Simulation summary

With sX-LDA, we obtain for In on the Al site (InAl) in Rb2LiAlF6 in P-3m1, No. 164 (1 out of 6) a calculated largest Eg near the Fermi energy of 8.653 eV and a calculated HOMO-LUMO gap of 8.653 eV.
With r2SCAN+D3(BJ), we obtain for Bi substituting for Zr in ZrF4 in I41/amd (1 in 8) a calculated largest Eg near the Fermi energy of 4.667 eV and a calculated HOMO-LUMO gap of 0.541 eV.
With HSE12, we obtain for a free-standing 2D crystal of TiS2I2 a calculated largest Eg near the Fermi energy of 2.089 eV and a calculated HOMO-LUMO gap of 2.089 eV.
With DD-RSH-CAM, we obtain for a neutral native Pt interstitial (Pt_i) in Sr2HfPtO6 in C2/m, No. 12 (supercell of 30 atoms) a calculated largest Eg near the Fermi energy of 3.043 eV and a calculated HOMO-LUMO gap of 3.043 eV.
With hybrid DFT (HSE06), we obtain for a neutral F vacancy (Vac_F) (site 1 of 5) in NaHf2VF11 in C2/m, No. 12 (supercell of 30 atoms) a calculated largest Eg near the Fermi energy of 5.303 eV, a calculated HOMO-LUMO gap of 2.067 eV, a total magnetization of the cell of 7 Bohr magnetons and a largest atomic spin magnetic moment of 2.457 Bohr magnetons.
With hybrid DFT (HSE06), we obtain for wurtzite GaP in P63mc a calculated largest Eg near the Fermi energy of 2.176 eV and a calculated HOMO-LUMO gap of 2.176 eV. In the lab, GaP (wurtzite, P63mc) shows a band gap of 2.13 eV (nanostructure, 4 K).
Calculations on I on the Br site (IBr) (next to 1 Li) in LiSnBr3 in P-1, No. 2 (1 out of 18) with r2SCANh yield a calculated largest Eg near the Fermi energy of 3.357 eV and a calculated HOMO-LUMO gap of 3.357 eV.
With N12, we obtain for Sb on the Fe site (SbFe) in rhombohedral BFO in R3c, No. 161 (1 out of 8) (remark: doubtful: the moment doesn't fit the electron count, so bands are partly filled on this k-mesh) a calculated largest Eg near the Fermi energy of 0.595 eV and a calculated HOMO-LUMO gap of 0.000 eV.